## tetragonal Cs2HgO2 (cesium mercury oxide) (I4/mmm, no. 139)
GGA-PBE results
atomic volume: 30.0 Å3/atom
observed: volume 27.46 Å³/atom (diffraction)